First-principles data

Within OFR2, HfPt₂Au (P4/mmm) (remark: doubtful: it includes the strain energy of another functional's geometry) is found to have a formation energy of -0.85 eV per atom. Within RPA@PBEsol, Co₂B (I4/mcm) (remark: doubtful: it includes the strain energy of another functional's geometry) is found to have a formation energy of -0.16 eV per atom. Within r²SCAN+SOC, a Si dopant on a P site (Si(P)) (site 1 of 2) in Y₅P₄Sb (R-3m) (1 of 12 replaced) (remark: doubtful: it includes the strain energy of another functional's geometry) is found to have a substitution energy of 2.73 eV. The (100) surface of SrGeV2O8 (C2/m) (4.2 Å film) was studied in HSE06, where its surface energy equals 1.79 J/m². VHf₃NbC₅(010) (Imm2) (9.0 Å thick film) was studied in PET-MAD-S 1.6 (machine-learned potential), where its surface energy equals 1.71 J/m². A neutral vacancy on the Mg sublattice (V(Mg)) (next to 12 Mg) in Mg₁₄SiSb (P-6m2) (relative to the pure elements, supercell of 32 atoms) was studied in r²SCAN+rVV10 (remark: doubtful: it includes the strain energy of another functional's geometry), where its formation energy equals 1.07 eV. Pt₈Cu₃AgGa₄ (Immm) was studied in r2SCAN, where its density of states within about 0.4 eV of the Fermi level equals 0.249 states/eV per atom and its energy of mixing from Pt2CuGa and Pt2AgGa in the I4/mmm structure equals 0.737 meV/atom. BaPdNiZn(11-20) (R3m) (8.6 Å thick film) was studied in r2SCAN, where its calculated band gap equals 0.00 eV. A neutral vacancy on the C sublattice (V(C)) (site 4 of 4) in Ta₅Nb₃C₈ (P4/mmm) (relative to the pure elements, supercell of 32 atoms) was studied in r²SCAN+SOC (remark: doubtful: it includes the strain energy of another functional's geometry), where its formation energy equals 0.81 eV. Experiment gives Sn (I41/amd) a volume of 27.05 Å³/atom (diffraction). Within HSE06, Sn (Cmcm) is found to have a volume of 37.9 Å³ per atom. Ti₈In₂C₃N₃ (P-3m1) was studied in PBEsol, where its density of states within about 0.4 eV of the Fermi level equals 0.339 states/eV per atom, its shear modulus (Hill average) equals 137.3 GPa, its Young's modulus (Hill average) equals 332.1 GPa, its elastic constant C11 equals 397.2 GPa, its elastic constant C12 equals 98.04 GPa and its elastic constant C13 equals 98.38 GPa. BaThSb₂(11-20) (R-3m) (9.2 Å thick film) was studied in HSE06, where its electron affinity equals 3.00 eV. Within PBEsol, Ag substituting for Mo in Mg2Mo3O8 (P63mc) (1 in 6) (remark: doubtful: this method may have relaxed the cell to another structure than the given one) is found to have a substitution energy of 5.20 eV. Y₆Al₂C(111) (Fm-3m) (11.1 Å thick film) was studied in PBEsol, where its work function equals 3.58 eV. A slab cut parallel to the (11-20) plane of NiAuSnSb (roughly 10 angstroms thick, using the ordered phase's crystallographic axes) was studied in r2SCAN, where its work function equals 4.63 eV. Within HSE06, Y₅AuCu₄(110) (P4/mmm) (9.8 Å thick film) is found to have a work function of 3.20 eV.